With HSE, we obtain for SnHg3Se4 (space group Pmn21) a calculated Eg^dir of 1.359 eV.

With GW (G0W0@r²SCAN), we obtain for the Rb2Te5 (110) surface (space group C2/m) (slab thickness = 6.7 Å) a calculated Eg^dir of 2.572 eV.

With HSE12s, we obtain for Cs5CuAs2 (space group R-3m) a calculated Eg^dir of 1.837 eV and an orientationally averaged effective hole mass (harmonic average) of 0.874 m_0.

With HISS, we obtain for the SrAsH (110) surface (space group P21/m) (slab thickness = 6.3 Å) a calculated Eg^dir of 2.268 eV.

With TM, we obtain for the (110) surface of SrScCuSeTe2 (space group Cmcm) (7.9 Å film) a calculated Eg^dir of 1.256 eV.

With HSE, we obtain for a 2D slab of In2ZrI6 (space group R-3) (1-layer) a calculated Eg^dir of 2.046 eV.

With HISS, we obtain for the strontium fluorotitanate (11-20) surface (space group R-3m) (slab thickness = 3.6 Å) a calculated Eg^dir of 8.034 eV.

Calculations on the PbTe2 (010) surface (space group Pnnm) (slab thickness = 11.8 Å) with HSE yield a calculated Eg^dir of 0.380 eV.

With rev-vdW-DF2, we obtain for the Pb5STe4 (010) surface (space group C2/m) (slab thickness = 4.5 Å) a calculated Eg^dir of 1.112 eV.

With GGA-PBEsol, we obtain for Cs5F4Cl (space group C2/m) a calculated Eg^dir of 5.158 eV.

With HISS, we obtain for the NaScGe2O6 pyroxene (001) surface (slab thickness = 5.3 Å) a calculated Eg^dir of 4.807 eV.

Calculations on the (10-10) surface of RbTlI2 (space group R-3m) (5.8 Å film) with N12-SX (remark: doubtful: a label or description may not fit the structure that was computed) yield a calculated Eg^dir of 3.592 eV.

With optPBE-vdW, we obtain for In2Al2AsSb3 (space group P1) (remark: doubtful: the gap is so narrow that the bands may be crossed or inverted) a calculated Eg^dir of 0.132 eV.

Calculations on a 2D slab of BiSbSe2Te (space group R3m) (1-layer) with r²SCAN+D3(BJ) yield a calculated Eg^dir of 1.349 eV. In experiments on bulk BiSbSe2Te (tetradymite solid solution, R-3m), the band gap is 0.3 eV (77 K, scanning tunneling spectroscopy).

With HSE12s, we obtain for a 2D slab of 16H polytype of cadmium diiodide (space group P63mc) (2L) a calculated Eg^dir of 3.618 eV. When CdI2 (4-layer polytype, P-3m1) is measured, the smallest direct gap is 3.6 eV (film, 150 nm, 295 K, optical absorption).

With HSE, we obtain for the Rb2MgClBr3 (100) surface (space group Immm) (slab thickness = 10.0 Å) a calculated Eg^dir of 5.028 eV.

With HISS, we obtain for the NaLiO2 (11-20) surface (space group P63/mmc) (slab thickness = 6.6 Å) a calculated Eg^dir of 4.650 eV.

With r²SCAN, we obtain for a (10-10)-cut slab of MgCd3Zn2S6 (~12 Å thick ({11-20} of the parent hexagonal lattice), outermost S replaced by Se) a calculated Eg^dir of 2.621 eV.

With HSE, we obtain for the KIrS2 (11-20) surface (space group P-3m1) (slab thickness = 3.7 Å) a calculated Eg^dir of 0.949 eV.

With GGA-PBEsol, we obtain for the Ba2HfSe4 (100) surface (space group I4/mmm) (slab thickness = 5.1 Å) a calculated Eg^dir of 1.653 eV.

Calculations on the perovskite bismuth indate (010) surface (space group Pna21) (slab thickness = 8.4 Å) with GGA-PBEsol yield a calculated Eg^dir of 2.599 eV.

With sX-LDA, we obtain for the Ga2Al3AsSb4 (010) surface (space group Cm) (slab thickness = 8.6 Å) a calculated Eg^dir of 1.171 eV.

With HSE12, we obtain for BeZnTe2 (space group Pna21) a calculated Eg^dir of 2.993 eV and an orientationally averaged effective hole mass (harmonic average) of 0.332 m_0.

Calculations on the (100) surface of K2CdGeO4 (space group I-4) (14.7 Å film) with GGA-PBEsol yield a calculated Eg^dir of 2.089 eV.